Simulation summary

The (10-10) surface of Cu2FeAlO4 (P-3m1) (7.3 Å film) was studied in HSE06 hybrid DFT, where its maximum site-projected spin moment equals 4.138 μB.

Within PET-OMat-S (machine-learned potential), the (100) facet of strontium iridium cobalt boride (SrIrCoB2) (I-4m2) (3.7 Å thick film) is found to have a surface energy γ of 1.78 J/m2.

Within HSE06 hybrid DFT, a substitutional lutetium impurity at the lanthanum site (Lu_{La}) (site 1 of 4) in H-type La2Si2O7 (1-in-8 replacement) is found to have an energy of substitution of 0.79 eV.

intermetallic Ag4Cu (Cmcm) was studied in DFT (PBEsol), where its volume equals 15.7 Å³/atom.

A neutral Ti-on-Sn antisite in Ti2CuSn (P4/mmm) (32-atom cell, from the pure elements) was studied in r2SCAN+SOC, where its formation energy equals 1.61 eV.

The (100) surface of LiAgMoO4 (I-4) (7.6 Å film) was studied in r2SCAN+rVV10, where its surface energy γ equals 0.44 J/m2.

Within vdW-DF3-opt2, NbSi (P213) is found to have a DOS within ~0.4 eV of EF of 0.518 states/eV per atom.

The (010) facet of calcium silver antimonide (CaAgSb) (Pnma) (9.1 Å thick film) was studied in DFT-LDA, where its IP equals 3.93 eV.

ordered Ta0.25Nb0.75Ru (I4/mmm) was studied in MACE-MPA-0 (machine-learned potential), where its GH equals 60.29 GPa, its polycrystalline Young's modulus (Hill) equals 165.0 GPa, its highest Γ-point phonon frequency of the simulation cell equals 215.1 1/cm, its νH equals 0.368, its polycrystalline longitudinal sound velocity equals 5.087 km/s and its isotropic aggregate VS equals 2.322 km/s.

Within DFT (PBEsol), GaMn4C2As (11-20) (P-6m2) (7.3 Å thick film) is found to have an average nearest-neighbor distance ⟨dNN⟩ of 2.048 angstrom, a film thickness (nucleus to nucleus) of 6.691 angstrom and a minimum interatomic distance of 1.850 angstrom.

A substitutional nickel impurity at the zinc site (Ni_{Zn}) in sphalerite ZnSe (doped with 6.25% nickel) was studied in HSE06 hybrid DFT (remark: doubtful: the cells may be in different spin or electronic states, so their differences needn't come from the stated change), where its computed largest energy gap near the Fermi level equals 0.879 eV, its computed HOMO-LUMO gap equals 0.879 eV and its maximum site-projected spin moment equals 1.469 μB. Measurements on undoped ZnSe (F-43m) find a band gap of 2.58 eV (298 K, direct).

Within HISS, Ga4AlSb5 (F222) is found to have a DOS within ~0.4 eV of EF of 0.325 states/eV per atom.

intermetallic Ir4NiPd4 (Imm2) was studied in r2SCAN meta-GGA, where its average distance d_avg from Pd to the 12 nearest atoms equals 2.721 angstrom.

Within HSE06 hybrid DFT, Zn2Mo3O8 (P63mc) (remark: doubtful: this method may have relaxed the cell to another structure than the given one) is found to have a computed largest energy gap near the Fermi level of 1.758 eV and a computed HOMO-LUMO gap of 1.758 eV. As measured, it has a band gap of 1.75 eV (polar hexagonal A2Mo3O8 (kamiokite type), single crystal, optical transmittance).

intermetallic Y3RuAl3Sn2 (10-10) (P-62m) (6.2 Å thick film) was studied in r2SCAN meta-GGA, where its electron work function equals 3.71 eV.

Within DFT (PBEsol), intermetallic U2Ir2In (100) (P4/mbm) (3.8 Å thick film) is found to have a DOS within ~0.2 eV of EF of 2.536 states/eV per atom and a near-EF spin polarization of 61.96 %.

A substitutional molybdenum impurity at the tungsten site (Mo_{W}) in intermetallic WAl5 (C2/c) (1-in-6 replacement) was studied in HSE06 hybrid DFT (remark: doubtful: it includes the strain energy of another functional's geometry), where its energy of substitution equals -0.57 eV.

Within r2SCAN meta-GGA, a (111) film of YSn3 (about 11 Å thick, with Pd for the outermost Sn) is found to have an electron work function of 3.04 eV.

Within SevenNet-0 (machine-learned potential), ordered NaSe0.5S0.5 (P6_3mc) is found to have an isotropic aggregate VS of 1.853 km/s and a θD from elastic constants of 212.5 K.

intermetallic V4Pd5 (001) (I4/mmm) (7.4 Å thick film) was studied in MVS, where its DOS within ~0.2 eV of EF equals 0.904 states/eV per atom.

intermetallic Nb2ZnAl3 (10-10) (P6_3/mmc) (13.3 Å thick film) was studied in MS1, where its DOS within ~0.2 eV of EF equals 0.482 states/eV per atom.

Within r2SCAN+D3(BJ)-ATM, ordered In0.4Ga0.6P0.2As0.8 (Cm) is found to have a computed largest energy gap near the Fermi level of 0.691 eV and a computed HOMO-LUMO gap of 0.691 eV.

Within rev-vdW-DF2, a neutral Mg vacancy (site 1 of 2) in Mg2Sn3ZnO6 (Pm) (24-atom cell) (remark: doubtful) is found to have a total spin magnetic moment of the cell of 0.356 μB and a maximum site-projected spin moment of 0.024 μB.

Within HSE06 hybrid DFT, a film, in (001) orientation, of indium iodide (InI2) (with a thickness of about 11 Å) is found to have an IP of 6.31 eV.